First-principles data

In experiments on Pt (Fm-3m), the bulk modulus is 278 GPa (compressibility). vdW-DF2 predicts that Pt (Fm-3m) has a bulk modulus of 172 GPa.
When RhSi (P21/c) is measured, the volume is 13.04 Å³/atom (diffraction). r2SCAN meta-GGA predicts that RhSi (P21/c) has a volume of 13.2 Å³/atom.
When Tl2TeBr6 (P4/mnc) is measured, a = 7.468 Å (X-ray powder diffraction). rev-vdW-DF2 gives Tl2TeBr6 (P4/mnc) a lattice constant a of 7.307 Å and a lattice constant c of 11.090 Å.
optB88-vdW gives Cu2SnS3 (Cc) (remark: without LO-TO splitting) a highest zone-center phonon frequency of 329 cm-1.
rVV10 gives Ni2ZrAl (Fm-3m, cubic) a volume of 14.6 Å³/atom.
When Ba3Ta2Se9 (P21/c) is measured, a = 7.358, b = 12.374, c = 17.593 Å (monoclinic Ba3TM2Se9 type, 273 K, single-crystal XRD, on the paper's own axes). r2SCAN meta-GGA predicts that Ba3Ta2Se9 (P21/c, monoclinic) has a lattice constant a of 7.431 Å, a lattice constant b of 12.561 Å, a lattice constant c of 17.754 Å and a cell angle β of 97.16 degrees.
As measured, BaZrO3 (Pm-3m) has a formation enthalpy of -3.6886 eV/atom (298 K). vdW-DF2 gives cubic perovskite BaZrO3 a formation energy of -3.67 eV/atom.
When Nb5Si3 (I4/mcm) is measured, the volume is 16.03 Å³/atom (diffraction). MS2 predicts that Nb5Si3 (I4/mcm, tetragonal) has a volume of 16.0 Å³/atom.
When PbVO3Cl (Pnma) is measured, the band gap is 2.25 eV (powder, diffuse reflectance). B3LYP predicts that PbVO3Cl (Pnma, orthorhombic) has a calculated least direct gap of 3.91 eV.
PBE0 predicts that zircon-type YAsO4 (I41/amd, tetragonal) has a calculated least direct gap of 6.94 eV.
r2SCAN meta-GGA predicts that CeNi2Al3 (P6/mmm, hexagonal) has a volume of 16.1 Å³/atom.
Experiment gives SrSe (Fm-3m) a refractive index of 2.22 (at 589 nm). r2SCAN+rVV10 with independent particles and HSE06's gap, at long wavelengths gives B1 SrSe (lattice parameters and atomic positions from r2SCAN+rVV10) a refractive index of 2.17 and a birefringence of 0.000.